In experiments on NpS (Fm-3m), the ordered moment is 0.9 μB (for Np). OFR2 predicts that B1 NpS has a N(E) within ~0.2 eV of EF of 1.902 states/eV per atom, a mean carrier speed at the Fermi energy of 1.541 10⁵ m/s, a near-EF spin polarization of 63.43 % and a largest atomic spin magnetic moment of 3.599 μ_B.
r²SCAN predicts that GaZnTi2 (space group P4/mmm) (+3.6% equibiaxial strain in (001), other strain components zero) has a N(E) within ~0.2 eV of EF of 0.851 states/eV per atom, a strain energy of 27.73 meV per atom and an average in-plane stress (tensile positive) of 8.039 GPa.
r²SCAN predicts that WMoIrCu (space group Pmm2) has a N(E) within ~0.2 eV of EF of 0.637 states/eV per atom and a mean carrier speed at the Fermi energy of 4.293 10⁵ m/s.
WC gives Rh2Eu (space group Fd-3m) a N(E) within ~0.2 eV of EF of 2.583 states/eV per atom, a near-EF spin polarization of 76.31 % and a largest atomic spin magnetic moment of 6.552 μ_B.
HSE predicts that Ga2ZnCu (space group Cmcm) has a N(E) within ~0.2 eV of EF of 0.250 states/eV per atom.
WC predicts that L12 Rh3V (+2.4% equibiaxial strain in (111), other strain components zero) has a N(E) within ~0.2 eV of EF of 0.654 states/eV per atom and a mean carrier speed at the Fermi energy of 4.528 10⁵ m/s.
LAK predicts that MoTi4HfSi4 (space group P4/m) (uniaxially strained by +2.4% along [110]) has a N(E) within ~0.2 eV of EF of 0.405 states/eV per atom.
GGA-PBEsol predicts that IrAg2CuAl4 (space group P3m1) (+1.5% biaxial strain in the (0001) plane) has a N(E) within ~0.2 eV of EF of 0.236 states/eV per atom, a strain energy of 5.230 meV per atom and an average in-plane stress (tensile positive) of 3.866 GPa.
GGA-PBEsol gives AlHgZr2 (space group I4/mmm) a N(E) within ~0.2 eV of EF of 0.751 states/eV per atom, a mean carrier speed at the Fermi energy of 4.260 10⁵ m/s and a ΔE (vs. P4/mmm phase) of 25.73 meV per atom.
TM gives InAg6Ba2 (space group P-3m1) a N(E) within ~0.2 eV of EF of 0.491 states/eV per atom.
r2SCAN+D3(BJ) predicts that 2H-NbS2 has a N(E) within ~0.2 eV of EF of 0.883 states/eV per atom.
GGA-PBEsol predicts that ZnFe6Ge (space group P4/mmm) has a N(E) within ~0.2 eV of EF of 0.558 states/eV per atom, a near-EF spin polarization of -0.49 % and a largest atomic spin magnetic moment of 2.425 μ_B.
revTPSS predicts that Au2In (space group P63/mmc) has a N(E) within ~0.2 eV of EF of 0.249 states/eV per atom.
GGA-PBEsol gives Al8Nb (space group I4/mmm) a N(E) within ~0.2 eV of EF of 0.587 states/eV per atom.
optPBE-vdW predicts that Ga2Ru3B2 (space group Cmmm) (uniaxially strained by +3.6% along [001]) has a N(E) within ~0.2 eV of EF of 0.547 states/eV per atom.
LDA gives BiLi3S4 (space group I4/mmm) a N(E) within ~0.2 eV of EF of 0.774 states/eV per atom.
r²SCAN gives Mo2W3Ta3 (space group Immm) (uniaxially strained by +2.4% along [001], zero transverse strain) a N(E) within ~0.2 eV of EF of 0.498 states/eV per atom and a uniaxial stress σ (positive in tension) of 9.222 GPa.
r²SCAN gives Pt4Ni3Fe (space group I4/mmm) a N(E) within ~0.2 eV of EF of 0.772 states/eV per atom, a near-EF spin polarization of -58.32 % and a largest atomic spin magnetic moment of 3.371 μ_B.
r2SCAN+SOC gives Al3Y2Si2 (space group C2/m) (-3.6% equibiaxial strain in (100), other strain components zero) a N(E) within ~0.2 eV of EF of 0.276 states/eV per atom.
GGA-PBEsol predicts that Al5TaTi4 (space group P4/mmm) (+0.8% biaxial strain parallel to (001)) has a N(E) within ~0.2 eV of EF of 0.813 states/eV per atom, a strain energy of 1.052 meV per atom and an average in-plane stress (tensile positive) of 1.599 GPa.
r2SCAN+rVV10 predicts that Rh3YB2 (space group P6/mmm) has a N(E) within ~0.2 eV of EF of 0.387 states/eV per atom.
r²SCAN predicts that Al2GaPdIr2Ti3 (space group Amm2) has a N(E) within ~0.2 eV of EF of 0.259 states/eV per atom.
r²SCAN gives FeLuGe2 (space group Cmcm) (-3% biaxial strain parallel to (001)) a N(E) within ~0.2 eV of EF of 0.771 states/eV per atom, a strain energy of 9.088 meV per atom and an average in-plane stress (tensile positive) of -2.905 GPa.
GGA-PBEsol gives AlPdMg2 (space group P63/mmc) a N(E) within ~0.2 eV of EF of 0.307 states/eV per atom, a polycrystalline shear modulus in the Voigt-Reuss-Hill approximation of 45.50 GPa, an isotropic Young's modulus in the Voigt–Reuss–Hill (VRH) scheme of 115.1 GPa, a C11 of 156.0 GPa, a C12 of 73.26 GPa and a C13 of 40.72 GPa.